{"formula": "AuGaTe2", "sg": "R3m, No. 160", "xc": "DFT-PBEsol", "computed band gap Eg [eV]": 0.0}
{"formula": "W3Se5S", "case": "2D slab", "xc": "HSEsol", "computed band gap Eg [eV]": 2.2}
{"formula": "anatase TiO2", "sg": "I41/amd", "xc": "DFT (r2SCAN)", "computed band gap Eg [eV]": 2.6, "experimental value": "band gap 3.2 eV (anatase)"}
{"formula": "TiGeSi2N4O2", "sg": "P1, No. 1", "xc": "BLYP", "computed band gap Eg [eV]": 2.7}
{"formula": "(010)-oriented ZnSnAsP surface", "sg": "Cc, No. 9", "case": "8.1-Å-thick slab", "xc": "HSE06@PBE", "computed band gap Eg [eV]": 1.2}
{"formula": "(001)-oriented MgTa2O6 surface", "sg": "P42/mnm, No. 136", "case": "4.6-Å-thick slab", "xc": "HSE06@PBE", "computed band gap Eg [eV]": 3.7, "experimental value": "MgTa2O6 (P42/mnm): optical gap 4.28 eV (at an unstated temperature, from the absorption edge in transmission, on a single crystal)"}
{"formula": "(110)-oriented TiVMnCo surface", "sg": "P4mm, No. 99", "case": "6.2-Å-thick slab", "xc": "DFT-PBE", "remark": "doubtful", "computed band gap Eg [eV]": 0.0}
{"formula": "Ga4AlP5", "sg": "Imm2", "case": "(100) surface, 5.8 Å film", "xc": "PBE0@PBE", "computed band gap Eg [eV]": 1.8}
{"formula": "Ca2MgCdSi4O12", "sg": "C2, No. 5", "xc": "HSE06@PBE", "computed band gap Eg [eV]": 6.2}
{"formula": "GaAl5As6", "sg": "Pmm2, No. 25", "xc": "revPBE", "computed band gap Eg [eV]": 1.7}
{"formula": "(11-20)-oriented CoFe surface", "sg": "P-6m2, No. 187", "case": "3.7-Å-thick slab", "xc": "DFT-PBE", "remark": "not the ground state", "computed band gap Eg [eV]": 0.0, "experimental value": "bulk CoFe (phase not stated): band gap 0 eV (metallic, no gap)"}
{"formula": "(010)-oriented PdAuSn8 surface", "sg": "C222, No. 21", "case": "11.8-Å-thick slab", "xc": "DFT (r2SCAN)", "computed band gap Eg [eV]": 0.0}
{"formula": "(101)-oriented Bi2O2Se surface", "sg": "I4/mmm, No. 139", "case": "11.2-Å-thick slab", "xc": "DFT-PBE", "computed band gap Eg [eV]": 1.3}
{"formula": "Y3In4AlN8", "sg": "C222", "xc": "DFT-PBEsol", "computed band gap Eg [eV]": 0.9}
{"formula": "(11-20)-oriented BaSrO2 surface", "sg": "R-3m, No. 166", "case": "5.7-Å-thick slab", "xc": "vdW-DF-cx", "computed band gap Eg [eV]": 1.0}
{"formula": "Te", "case": "(001)-cut slab, ~10 Å thick, outermost Te replaced by S", "xc": "DFT-PBE", "computed band gap Eg [eV]": 0.0}